Simulation summary

At the DFT (r2SCAN) level, SrCa3Ag8 (space group C2) shows a calculated energy gap of 0.00 eV. According to hybrid DFT (HSE06), the (110) surface of AuCu (space group Pm-3m) (10.8 Å film) has a calculated energy gap of 0.00 eV. In experiments on Sb2Se2S (alloy, Pnma), the band gap is 1.25 eV (nanostructure, optical absorption). At the evGW@r2SCAN level, Sb2Se2S (space group Cm) shows a calculated energy gap of 0.75 eV. At the hybrid DFT (HSE06) level, the (100) surface of Ir3RhIn4 (space group I4/mmm) (film 6.9 angstroms in thickness) shows a calculated energy gap of 0.00 eV. At the GLLB-SC level, ZrSnS4 (space group C2/c) shows a calculated energy gap of 1.82 eV. According to hybrid DFT (HSE06), the (110) surface of Ta4WMo (space group P4/mmm) (film 6.8 angstroms in thickness) has a calculated energy gap of 0.00 eV. At the hybrid DFT (HSE06) level, the (001) surface of Zr6NO2 (space group Pnnm) (film 19.4 angstroms in thickness) shows a calculated energy gap of 0.00 eV. At the HSE03 level, CaCu2GaGe (space group Imm2) shows a calculated energy gap of 0.00 eV.